Ge7C (space group P-43m, no. 215), neutral C vacancy, C-rich environment, 32 atoms per supercell by GGA-PBEsol => formation energy E_f -0.6 eV
elemental gallium (Ga) (space group Cmce, no. 64), Pb substitutional, doped with 25% lead and biaxially strained by +2.4% in the (100) plane by GGA-PBE => average DOS within approximately ±0.4 eV of the Fermi level 0.371 states/eV per atom
MgSiAs2 (space group Pna21) by GLLB-SC => calculated VBM–CBM gap 2.5 eV; vs measured: MgSiAs2 (I-42d): band gap 1.83 eV
cadmium(II) sulfide (CdS) (space group P6_3/mmc, no. 194), (11-20) facet, 7.6 Å slab by r2SCAN+D3(BJ) (remark: doubtful: it includes the strain energy of another functional's geometry) => surface energy per unit area 0.6 J/m²
Mo3SeS2Te3, sheet by r²SCAN (remark: doubtful) => reciprocal of the direction-averaged inverse hole effective mass 6.678 m_e
boron monophosphide (BP), sheet by GGA-PBEsol => ionisation energy 5.2 eV
Al3V3N8 (space group P-6, no. 174), neutral N vacancy (next to 3 Al), pure-element reservoirs, 28-atom supercell by GGA-PBEsol (remark: doubtful) => formation energy E_f 2.4 eV
VRuN(100) surface (space group I-4m2, no. 119), 6.1 Å slab by r²SCAN => average DOS within approximately ±0.2 eV of the Fermi level 0.802 states/eV per atom
ordered Hf0.5Zr0.5STe0.25Se0.75, sheet by AM05 (remark: doubtful) => ionisation energy 5.3 eV
SrPtAs(11-20) surface (space group P6_3/mmc, no. 194), 4.3 Å slab by GGA-PBE => surface energy per unit area 0.7 J/m²
InGaAlP3 (space group P3m1, no. 156), Cd substituting for In, site fraction 1/4 by GGA-PBEsol => unit-cell edge length a 3.929 Å, c-axis lattice parameter 9.777 Å, mean dopant-site bond length (CN = 4) 2.498 Å, atomic volume change ΔΩ/Ω_0 -0.594 %
alpha′-CoFe(110) surface, 8.0 Å slab by GGA-PBE => E_vac − E_F 4.8 eV
Sr2FeH6(111) surface (space group Fm-3m, no. 225), 17.2 Å slab by HSE (remark: doubtful) => calculated VBM–CBM gap 2.8 eV
BaTaSbO6(11-20) surface (space group P312, no. 149), 8.1 Å slab by GGA-PBEsol => calculated VBM–CBM gap 2.4 eV
BaPbTiSnO6 (space group F-43m, no. 216) by MS2 (remark: doubtful) => effective mass of electrons 0.69 m_e
ordered Cd0.5Zn0.5S (space group R3m, no. 160), Cu substituting for Zn, site fraction 1/7 by GGA-PBEsol => substitution energy 1.8 eV